DFT results

1. NaBiS2 (space group R-3m): GGA-PBEsol computed energy band gap 1.35 eV [lab value: NaBiS2 (alloy, Fm-3m): band gap 1.4 eV (nanostructure, optical absorption)]
2. GeSiO4 (space group Cmmm): r²SCAN volume 8.5 Å³ per atom
3. 14H-SiC (space group P3m1), +1.5% biaxial strain in the (10-10) plane, other dimensions held: GFN1-xTB (tight binding) computed minimum direct energy gap 2.876 eV [lab value: unstrained SiC (cubic, F-43m): smallest direct gap 6.0 eV (300 K)]
4. InGaAl4P6 (space group C222), uniaxially strained by -0.75% along [010]: GGA-PBEsol (remark: doubtful) m_e* 0.35 mₑ
5. CrGaS2Cl2, 2D sheet, using the CrGaS2Br2 cell parameters: HSE net magnetic moment μ 0.50 Bohr magnetons per atom
6. Cd2ZnSe3 (space group P3m1): PET-OMAD-S (machine-learned potential) Voigt–Reuss–Hill shear modulus 18.37 GPa, E_Hill 49.49 GPa, second-order elastic constant C11 80.97 GPa, second-order elastic constant C12 39.80 GPa, second-order elastic constant C13 37.16 GPa, second-order elastic constant C33 95.32 GPa
7. ScZnInO4 (space group R3m), +3% [0001]/[1-100] shear strain: LDA m_e* 0.26 mₑ
8. W2MoO9 (space group P-3m1), ε_biax = -0.75% in the (0001) plane: GGA-PBEsol strain component in the direction normal to (0001) 0.878 %
9. TaWCN (space group P3m1): PET-OMAD-S (machine-learned potential) lowest zone-centre optic mode frequency (negative when imaginary) 60.77 cm⁻¹
10. HfZrS4 (space group P-3m1), ε_biax = +3% in the (0001) plane: SevenNet-l3i5+D3(BJ) (machine-learned potential) (remark: without LO-TO splitting) top zone-centre optical mode 345 cm⁻¹
11. BaPdF4 (space group I4/mcm), ε_biax = -0.75% in the (110) plane: PET-OMat-S (machine-learned potential) volume 18.0 Å³ per atom
12. Ga2O3 (space group Ia-3), at 5 GPa: GGA-PBE a-axis length 9.333 Å, theoretical density 6.126 g/cm³, average distance from each atom to its closest neighbor 1.952 Å, minimum first-shell coordination distance d_min of O 1.946 Å, distance from O to its farthest first-shell neighbor 2.055 Å, relative volume change -2.591 % [lab value: Ga2O3 (Ia-3): a = 9.255 Å (film, X-ray diffraction); Ga2O3 (alpha, R-3c) at ambient pressure: density 6.44 g/cm³]
13. TiWN2 (space group R-3m), 1.5 GPa: GGA-PBE a-axis length 3.002 Å, lattice parameter c 15.14 Å, theoretical density 10.96 g/cm³, average distance from each atom to its closest neighbor 2.127 Å, minimum first-shell coordination distance d_min of Ti 2.111 Å, distance from Ti to its farthest first-shell neighbor 2.111 Å
14. WMo (space group Amm2): GGA-PBEsol volume 15.5 Å³ per atom
15. CaZnSi2O6 clinopyroxene, +0.75% [100]/[010] shear strain: AM05 computed minimum direct energy gap 4.398 eV
16. anti-NiAs-type NbN, ε_biax = +2.4% in the (0001) plane: GGA-PBEsol volume 10.8 Å³ per atom [lab value: unstrained NbN (P63/mmc): volume 10.55 Å³/atom (diffraction)]